Computed values

MgCdZn₂O₄ (P3m1), neutral point defect Zn_Cd, 32-atom supercell / HSE06@PBE / theoretical largest eigenvalue gap in the neighborhood of the Fermi level 2.317 eV / theoretical occupied-unoccupied gap 2.317 eV
InGaAl2O6 (R3), neutral Al-on-Ga antisite, 40-atom cell / HSE06@PBE / theoretical largest eigenvalue gap in the neighborhood of the Fermi level 4.975 eV / theoretical occupied-unoccupied gap 4.975 eV
Ba₄Nb₂O₉ (P6₃/m), point defect La_Ba (site 3 of 3), on 1 of 8 sublattice sites / GGA-PBEsol / theoretical largest eigenvalue gap in the neighborhood of the Fermi level 3.442 eV / theoretical occupied-unoccupied gap 0.000 eV
SD-Li₂PNO₂ / HSEsol / theoretical largest eigenvalue gap in the neighborhood of the Fermi level 7.443 eV / theoretical occupied-unoccupied gap 7.443 eV
Al₅PAs₄ (I4̄), neutral point defect As_Al (next to 3 As and 1 P), 30-atom supercell / HSE / theoretical largest eigenvalue gap in the neighborhood of the Fermi level 1.064 eV / theoretical occupied-unoccupied gap 0.807 eV
Ba₂SrTi₃O₉ (Pm) / rev-vdW-DF2 / theoretical largest eigenvalue gap in the neighborhood of the Fermi level 2.042 eV / theoretical occupied-unoccupied gap 2.042 eV
Ca₃PbF₈ (Pm3̄m) / HSE06@PBE / theoretical largest eigenvalue gap in the neighborhood of the Fermi level 6.473 eV / theoretical occupied-unoccupied gap 6.473 eV
ScCu2InO4 (P-3m1) / LDA (VWN) / theoretical largest eigenvalue gap in the neighborhood of the Fermi level 0.643 eV / theoretical occupied-unoccupied gap 0.643 eV
Ge₃Si₃N₈ (R3), neutral point defect V_N (next to 3 Ge), 28-atom supercell / HSE (remark: doubtful) / theoretical largest eigenvalue gap in the neighborhood of the Fermi level 1.861 eV
Hg₄TeS₃ (P4̄3m), neutral point defect V_Te, 32-atom supercell / PBE0 / theoretical largest eigenvalue gap in the neighborhood of the Fermi level 1.765 eV / theoretical occupied-unoccupied gap 1.765 eV
tantalum pentoxide (Cmmm), point defect N_O (site 3 of 3), biaxial ε∥ = +0.8% on (001), 20% N / B3LYP+D3(BJ)-ATM / theoretical largest eigenvalue gap in the neighborhood of the Fermi level 1.036 eV / theoretical occupied-unoccupied gap 0.000 eV; vs observed: undoped Ta2O5 (Amm2): band gap 4.0 eV (powder, diffuse reflectance)
SnSi4C5 (P3m1) / HSE03 / theoretical largest eigenvalue gap in the neighborhood of the Fermi level 1.453 eV / theoretical occupied-unoccupied gap 1.453 eV
Bi2O2Se (I4/mmm) / GGA-PBEsol / theoretical largest eigenvalue gap in the neighborhood of the Fermi level 0.444 eV / theoretical occupied-unoccupied gap 0.444 eV
Al₂CS (R3m), neutral point defect V_Al (3-fold site), -2% biaxial strain in the (0001) plane of the ordered structure, 28-atom supercell / GGA-PBEsol (remark: doubtful) / theoretical largest eigenvalue gap in the neighborhood of the Fermi level 0.472 eV
Al2AsP (P3m1), neutral Al vacancy (next to 3 As and 1 P), 32-atom cell / r²SCAN / theoretical largest eigenvalue gap in the neighborhood of the Fermi level 1.500 eV / theoretical occupied-unoccupied gap 0.000 eV
Cd₂HgS₃ (P3m1) / PBEsol0 / theoretical largest eigenvalue gap in the neighborhood of the Fermi level 1.906 eV / theoretical occupied-unoccupied gap 1.906 eV
Ba2CaMoO6 (I4/m) / HSE / theoretical largest eigenvalue gap in the neighborhood of the Fermi level 3.643 eV / theoretical occupied-unoccupied gap 3.643 eV
KBe₂BO₃F₂ (R32) / HSE / theoretical largest eigenvalue gap in the neighborhood of the Fermi level 8.131 eV / theoretical occupied-unoccupied gap 8.131 eV; vs observed: optical gap 8.43 eV (UV absorption edge)
silica (P3₁21), neutral point defect Oᵢ, 27-atom supercell / DFT-LDA / theoretical largest eigenvalue gap in the neighborhood of the Fermi level 4.898 eV / theoretical occupied-unoccupied gap 4.898 eV; vs observed: undoped SiO2 (quartz, P3121): band gap 9.0 eV (approximate)
Al₂GeSiO₇ (Cm) / HSE06@PBE / theoretical largest eigenvalue gap in the neighborhood of the Fermi level 5.713 eV / theoretical occupied-unoccupied gap 5.713 eV
Zn₆S₅Te (P3m1) / mBJ / theoretical largest eigenvalue gap in the neighborhood of the Fermi level 1.457 eV / theoretical occupied-unoccupied gap 1.457 eV
Ga5PAs4 (I-4), Be substituting for Ga (next to 3 As and 1 P), 1 in 15 / revPBE / theoretical largest eigenvalue gap in the neighborhood of the Fermi level 0.771 eV / theoretical occupied-unoccupied gap 0.000 eV; vs observed: undoped Ga5PAs4 (alloy, F-43m): band gap 1.62 eV (300 K)
wurtzite zinc sulfide / HSE06@PBE / theoretical largest eigenvalue gap in the neighborhood of the Fermi level 3.307 eV / theoretical occupied-unoccupied gap 3.307 eV; vs observed: band gap 3.91 eV (2H, 2 K, gap at Gamma)
Rb₂SnBr₃Cl₃ (Fmm2), neutral point defect V_Sn, 36-atom supercell / GGA-PBE / theoretical largest eigenvalue gap in the neighborhood of the Fermi level 1.255 eV / theoretical occupied-unoccupied gap 1.255 eV; vs observed: undoped Rb2SnBr3Cl3 (alloy, Fm-3m): optical gap 3.14 eV (diffuse reflectance)
AgSbBr₄ (P2/m), neutral point defect Agᵢ, 24-atom supercell / PBE+D3(BJ) (remark: doubtful: the moment doesn't fit the electron count, so bands are partly filled on this k-mesh) / theoretical largest eigenvalue gap in the neighborhood of the Fermi level 1.343 eV / theoretical occupied-unoccupied gap 0.000 eV
4H-SiC (P63mc), neutral C interstitial, 32-atom cell / HSE / theoretical largest eigenvalue gap in the neighborhood of the Fermi level 1.486 eV / theoretical occupied-unoccupied gap 0.000 eV / M_tot per cell 0.000 μ_B / maximum atom-resolved spin moment 0.000 μ_B; vs observed: undoped SiC (4H, P63mc): band gap 3.2 eV (300 K)
antifluorite Na2S (Fm-3m), neutral S vacancy, 48-atom cell / DFT-LDA / theoretical largest eigenvalue gap in the neighborhood of the Fermi level 1.443 eV / theoretical occupied-unoccupied gap 0.987 eV
Zr₂TiSnS₈ (C2/m), neutral point defect V_S (next to 1 Sn and 2 Zr), 24-atom supercell / GGA-PBE / theoretical largest eigenvalue gap in the neighborhood of the Fermi level 0.605 eV / theoretical occupied-unoccupied gap 0.605 eV
Hf₃S₅Te, two-dimensional crystal / HSE / theoretical largest eigenvalue gap in the neighborhood of the Fermi level 0.718 eV / theoretical occupied-unoccupied gap 0.718 eV
MgCd₃ZnTe₅ (Cm), point defect Bi_Te (next to 1 Cd and 3 Mg), on 1 of 15 sublattice sites / r²SCAN / theoretical largest eigenvalue gap in the neighborhood of the Fermi level 0.655 eV / theoretical occupied-unoccupied gap 0.215 eV
indium monosulfide, point defect P_S in a sheet, P doping level: 12.5% / HSE / theoretical largest eigenvalue gap in the neighborhood of the Fermi level 1.113 eV / theoretical occupied-unoccupied gap 0.799 eV / M_tot per cell 1 μ_B / maximum atom-resolved spin moment 0.277 μ_B
Ga₃Al₂As₅ (Cm) / HSEsol / theoretical largest eigenvalue gap in the neighborhood of the Fermi level 1.308 eV / theoretical occupied-unoccupied gap 1.308 eV; vs observed: Al0.40Ga0.60As (alloy, F-43m): band gap 1.92 eV (film, 296 K, band-edge photoluminescence peak energy, composition by AES)